DFT results

When Sn₂Cd₂ZnTe₅ (R3m, rhombohedral) is calculated with r2SCAN+D3(BJ)-ATM, the conduction-band effective mass is 0.65 m₀.
We ran hybrid DFT (HSE06) on HfZrTi2Si2 (Cm) and found that its V/N is 17.2 Å3/atom.
When Ca₂LaYZn₂ (Pm, monoclinic) is calculated with optB88-vdW (remark: doubtful: it includes the strain energy of another functional's geometry), the enthalpy of mixing ΔH_mix from the I4mm end members CaLaZn and CaYZn is 11.45 meV/atom.
We ran r2SCAN+rVV10 on ramsdellite TiO₂ (P = 5 GPa) and found that its calculated minimum vertical band gap is 3.144 eV. Experiment gives TiO2 (anatase, I41/amd) at ambient pressure a smallest direct gap of 3.5 eV.
When MnPd₂PtO₆ (Cmmm, orthorhombic) is calculated with DFT (r2SCAN) (remark: doubtful: the cell and its end members may not have kept one structure), the enthalpy of mixing ΔH_mix from the Cmmm end members MnPt₃O₆ and MnPd₃O₆ is 12.92 meV/atom.
When La₄C₃ (I4̄3d, cubic) is calculated with SCAN (remark: doubtful: it includes the strain energy of another functional's geometry), the E_f is -0.15 eV per atom.
We ran DFT (r2SCAN) on GaAs (+2.25% shear deformation between [110] and [001]) (remark: without LO-TO splitting) and found that its maximum zone-center phonon frequency (no LO-TO splitting) is 269 cm^-1. Measurements on unstrained GaAs (F-43m) find a highest zone-centre phonon of 269.1 cm⁻¹ (polycrystal, 295 K, micro-Raman).
We ran DFT-PBEsol on Be₅Cu (F4̄3m, cubic) and found that its V/N is 8.4 Å3/atom.
We ran DFT (r2SCAN) on Hf₃Sn (Pm3̄n, cubic) and found that its N(E) within ~0.4 eV of E_F is 1.052 states/eV per atom.
When Ba₆ZrTe₃Se₅ (Fmm2, orthorhombic) is calculated with MACE-MPA-0 (machine-learned potential), the V/N is 40.2 Å3/atom.
We ran DFT (r2SCAN) on η-AuSn₄ (Ccce, orthorhombic) (under uniaxial strain of +0.8% in the [001] direction) and found that its V/N is 25.6 Å3/atom. Experiment gives unstrained AuSn4 (Aea2) a volume of 24.84 Å³/atom (diffraction).
We ran hybrid DFT (HSE06) on IrAl₂ (P6̄2m, hexagonal) and found that its frequency of the lowest Γ-point optical mode (negative values denote imaginary frequencies) is 98.56 cm^-1.
When Fr₂NaGaCl₅F (I4mm, tetragonal) (+5.4% shear deformation between [110] and [001]) is calculated with hybrid DFT (HSE06), the calculated minimum vertical band gap is 4.414 eV.
When SrAu₃ (R3̄m, rhombohedral) is calculated with BEEF-vdW, the V/N is 25.4 Å3/atom.
When LuSH (P6₃/mmc, hexagonal) is calculated with DFT (r2SCAN), the frequency of the lowest Γ-point optical mode (negative values denote imaginary frequencies) is 91.35 cm^-1.
When Cd₃Sn₃Se₂Te₄ (C2/m, monoclinic) is calculated with r2SCAN+SOC, the E_f is -0.37 eV per atom.